1. hexagonal PrZn3P3 (P63/mmc, #194), conduction electrons: HSE Seebeck coefficient α for a doping density of 1e+18/cm³ at 600 K -323 μV/K, Seebeck coefficient α for a doping density of 1e+19/cm³ at 600 K -407 μV/K, Seebeck coefficient α for a doping density of 1e+20/cm³ at 600 K -226 μV/K, Seebeck coefficient α for a doping density of 1e+21/cm³ at 600 K -75 μV/K
2. monoclinic SnI2 (C2/m, #12): HSE06 + spin-orbit coupling n_i at 900 K 3.6e+14 per cm³
3. monoclinic CsRb2HgF6 (P21/c, #14): r²SCAN zz component of the Hg electric-field-gradient tensor in its principal axis system -19.9 ×10²¹ V/m², η of the EFG at Hg 0.07, absolute value of eQV_zz/h at the mercury nucleus 187 MHz, frequency of the uppermost Hg NQR line 93.4 MHz
4. tetragonal C16H24AgKN4O12 (I4/m, #87), hole transport: HSE06 + spin-orbit coupling (remark: The holes are so heavy that they may hop rather than move in bands, which the calculation assumes) Seebeck coefficient α for a doping density of 1e+18/cm³ at 600 K 742 μV/K, Seebeck coefficient α for a doping density of 1e+19/cm³ at 600 K 544 μV/K, Seebeck coefficient α for a doping density of 1e+20/cm³ at 600 K 345 μV/K, Seebeck coefficient α for a doping density of 1e+21/cm³ at 600 K 151 μV/K
5. hexagonal PdTa4S8 (P63/mmc, #194): r²SCAN modulus of rigidity 44.8 GPa, modulus of elasticity 113 GPa, A^U 2.0
6. Rb2Ho2NpSe6 (C2/m): r2SCAN+rVV10 (remark: 4f levels left out) ΔE_f with SOC -1.914 eV per atom
7. orthorhombic HfIrPt (Cmcm, #63): r²SCAN absolute value of eQV_zz/h at the iridium nucleus 271 MHz, frequency of the uppermost Ir NQR line 137 MHz, zz component of the Pt electric-field-gradient tensor in its principal axis system 1.45 ×10²¹ V/m², η of the EFG at Pt 0.19
8. monoclinic CuNb3O8 (P21/c, #14), r2SCAN-optimized structure: G0W0 and the Bethe-Salpeter equation, for the lowest exciton, which may be dark or indirect (remark: estimated for the indirect exciton, with the direct one at 1.01 eV) calculated optical gap 0.96 eV [measured: band gap = 1.27 eV (powder, optical absorption edge)]
9. monoclinic K2Cu3RhF12 (C2, #5): r2SCAN shifted to the HSE06 gap refractive index at 589 nm 0.59
10. rhombohedral Mg2FePtO6 (R3, #146): r2SCAN+U one-dimensional rms displacement of Mg atoms at 0 K 0.050 Å, one-dimensional rms displacement of Fe atoms at 0 K 0.039 Å, one-dimensional rms displacement of Pt atoms at 0 K 0.025 Å, one-dimensional rms displacement of O atoms at 0 K 0.053 Å
11. amorphous AlN, Ru on Al's site, mean over sites: HSE (remark: this method missed its lab check in oxides; a learned potential made the glass) vertical transition level (0 → +1) relative to the valence band maximum 0.72 eV, vertical charge transition level below the CBM, charge 0 to +1 2.80 eV, vertical transition level (0 → -1) relative to the valence band maximum 3.31 eV, vertical charge transition level below the CBM, charge 0 to -1 0.21 eV, vertical transition level (-1 → 0) relative to the valence band maximum 1.30 eV, vertical charge transition level below the CBM, charge -1 to 0 2.22 eV
12. Eu3OsO7 (Cmcm): r²SCAN zz component of the Os electric-field-gradient tensor in its principal axis system 14.8 ×10²¹ V/m², η of the EFG at Os 0.52, absolute value of eQV_zz/h at the osmium nucleus 307 MHz, frequency of the uppermost Os NQR line 160 MHz
13. Bi4Ge3O12(100) (I-43d) with a LaPb3(100) (Pm-3m) overlayer: r2SCAN+rVV10 with HSE06 band edges (remark: this method failed a lab check: a barrier's change between two metals on one substrate) electron Schottky barrier 0.89 eV
14. AgBr(111) (Fm-3m)/TlBiS2(0001) (R-3m) interface: r2SCAN+rVV10 with HSE06 band edges (remark: this method missed its lab check) conduction band offset E_c(AgBr) − E_c(TlBiS2) 1.07 eV
15. SrPtIO6 (P312): r2SCAN shifted to the HSE06 gap refractive index for 589 nm light polarised normal to the c axis 2.29, n_c(589 nm) 1.86
16. hexagonal Y3Mg3RhCuAu (P-6, #174): r²SCAN spectral width of the indefinite-permittivity range 0.00 eV